Formula & Space group & System & Method & Remark & Result & measured \\
\hline
β-KP$_2$BiSe$_6$ & - & neutral vacancy on the Se sublattice (site 6 of 6), supercell size: 40 atoms & PBEsol & - & theoretical maximum bandgap in the neighbourhood of the Fermi energy 1.315 eV; theoretical energy separation between the highest filled and lowest empty states 1.315 eV & - \\
tetragonal CuBS$_2$ & I$\bar{4}$2d & - & PBEsol & - & theoretical maximum bandgap in the neighbourhood of the Fermi energy 1.616 eV; theoretical energy separation between the highest filled and lowest empty states 1.616 eV & band gap = 3.61 eV (powder, UV-Vis diffuse reflectance) \\
ScAlN2 & P2/m & neutral Sc vacancy (site 1 of 2), 24-atom cell & LDA & doubtful: the moment doesn't fit the electron count, so bands are partly filled on this k-mesh & theoretical maximum bandgap in the neighbourhood of the Fermi energy 0.678 eV; theoretical energy separation between the highest filled and lowest empty states 0.000 eV & - \\
monoclinic Mo$_2$S$_3$Te & C2/m & - & HSE06 & - & theoretical maximum bandgap in the neighbourhood of the Fermi energy 1.085 eV; theoretical energy separation between the highest filled and lowest empty states 1.085 eV & - \\
cubic silver tetracyanoborate & P$\bar{4}$3m & Te atom occupying an Ag lattice site, 1 in every 4 substituted & MGGAC & - & theoretical maximum bandgap in the neighbourhood of the Fermi energy 2.063 eV; theoretical energy separation between the highest filled and lowest empty states 1.433 eV & - \\
tetragonal AgLaOSe & P4/nmm & Cd atom occupying an Ag lattice site, 1 in every 8 substituted & HSE06 & - & theoretical maximum bandgap in the neighbourhood of the Fermi energy 1.760 eV; theoretical energy separation between the highest filled and lowest empty states 0.000 eV & - \\
kesterite copper zinc germanium sulfide & - & Mo atom occupying a Zn lattice site, 1 in every 4 substituted & HSE06 & doubtful & theoretical maximum bandgap in the neighbourhood of the Fermi energy 0.699 eV & undoped Cu2ZnGeS4 (I-4): band gap = 2.25 eV (single crystal, spectroscopic ellipsometry at room temperature) \\
rhombohedral Zn$_2$CdMg$_3$S$_6$ & R3m & Cl atom occupying a S lattice site (site 5 of 6), 1 in every 18 substituted & r²SCAN+D3(BJ) & - & theoretical maximum bandgap in the neighbourhood of the Fermi energy 2.496 eV; theoretical energy separation between the highest filled and lowest empty states 0.000 eV & - \\
SrLa2HfO6 & R3 & - & HSE06 & - & theoretical maximum bandgap in the neighbourhood of the Fermi energy 5.685 eV; theoretical energy separation between the highest filled and lowest empty states 5.685 eV & - \\
orthorhombic AuLi$_7$N$_2$ & Cmmm & neutral vacancy on the Au sublattice, supercell size: 40 atoms & PBEsol & - & theoretical maximum bandgap in the neighbourhood of the Fermi energy 0.527 eV; theoretical energy separation between the highest filled and lowest empty states 0.000 eV & - \\
orthorhombic ZrMgN$_2$ & Pnma & - & HSE06 & - & theoretical maximum bandgap in the neighbourhood of the Fermi energy 2.455 eV; theoretical energy separation between the highest filled and lowest empty states 2.455 eV & - \\
tetragonal In$_3$AgP$_2$Se$_2$ & P$\bar{4}$m2 & - & r²SCAN+rVV10 & - & theoretical maximum bandgap in the neighbourhood of the Fermi energy 0.434 eV; theoretical energy separation between the highest filled and lowest empty states 0.434 eV & - \\
monoclinic Ag$_3$P$_{11}$ & Cm & Cd atom occupying an Ag lattice site (site 3 of 3), 1 in every 6 substituted & HSE06 & - & theoretical maximum bandgap in the neighbourhood of the Fermi energy 1.215 eV; theoretical energy separation between the highest filled and lowest empty states 0.000 eV & - \\
chalcopyrite AgInS2 & I-42d & - & WC & - & theoretical maximum bandgap in the neighbourhood of the Fermi energy 0.360 eV; theoretical energy separation between the highest filled and lowest empty states 0.360 eV & band gap = 1.87 eV (tetragonal chalcopyrite) \\
hexagonal bismuth phosphate & P3$_1$21 & - & HSE06 & - & theoretical maximum bandgap in the neighbourhood of the Fermi energy 5.781 eV; theoretical energy separation between the highest filled and lowest empty states 5.781 eV & BiPO4 (P21/c): band gap = 4.49 eV (powder, diffuse reflectance) \\
orthorhombic BiSeO$_3$Cl & P2$_1$2$_1$2$_1$ & Te atom occupying a Se lattice site, 1 in every 4 substituted & PBEsol & - & theoretical maximum bandgap in the neighbourhood of the Fermi energy 3.176 eV; theoretical energy separation between the highest filled and lowest empty states 3.176 eV & - \\
monoclinic InZnF$_5$ & C2/c & neutral vacancy on the F sublattice (site 2 of 3), supercell size: 28 atoms & BEEF-vdW & - & theoretical maximum bandgap in the neighbourhood of the Fermi energy 2.942 eV; theoretical energy separation between the highest filled and lowest empty states 0.000 eV & - \\
rhombohedral PbBa$_2$B$_6$O$_{12}$ & R$\bar{3}$ & neutral vacancy on the O sublattice (next to 2 B), supercell size: 42 atoms & HSE06 & - & theoretical maximum bandgap in the neighbourhood of the Fermi energy 4.727 eV; theoretical energy separation between the highest filled and lowest empty states 4.727 eV & - \\
triclinic Al$_3$Ga$_4$As$_7$ & P1 & - & HSE06 & - & theoretical maximum bandgap in the neighbourhood of the Fermi energy 1.964 eV; theoretical energy separation between the highest filled and lowest empty states 1.964 eV & - \\
Hf3SnO8 & P2 & - & evGW0@r²SCAN & - & theoretical maximum bandgap in the neighbourhood of the Fermi energy 5.957 eV; theoretical energy separation between the highest filled and lowest empty states 5.957 eV & - \\
orthorhombic ScSCl & Pmmn & - & DD-RSH-CAM & - & theoretical maximum bandgap in the neighbourhood of the Fermi energy 3.704 eV; theoretical energy separation between the highest filled and lowest empty states 3.704 eV & - \\
monoclinic FeSbSe & P2$_1$/c & Co atom occupying a Fe lattice site, 1 in every 12 substituted & r²SCAN & doubtful & theoretical maximum bandgap in the neighbourhood of the Fermi energy 0.224 eV; theoretical energy separation between the highest filled and lowest empty states 0.224 eV & - \\
rhombohedral barium manganite & R3m & neutral vacancy on the Mn sublattice (site 3 of 3), supercell size: 30 atoms & HSE06 & - & theoretical maximum bandgap in the neighbourhood of the Fermi energy 1.521 eV; theoretical energy separation between the highest filled and lowest empty states 0.457 eV; total magnetic moment per cell 5 μB; largest single-site spin moment (m$_{max}$) 2.927 μB & - \\
tetragonal sodium thioantimonate & - & neutral interstitial H atom, supercell size: 32 atoms & SCAN+rVV10 & doubtful & theoretical maximum bandgap in the neighbourhood of the Fermi energy 0.840 eV & - \\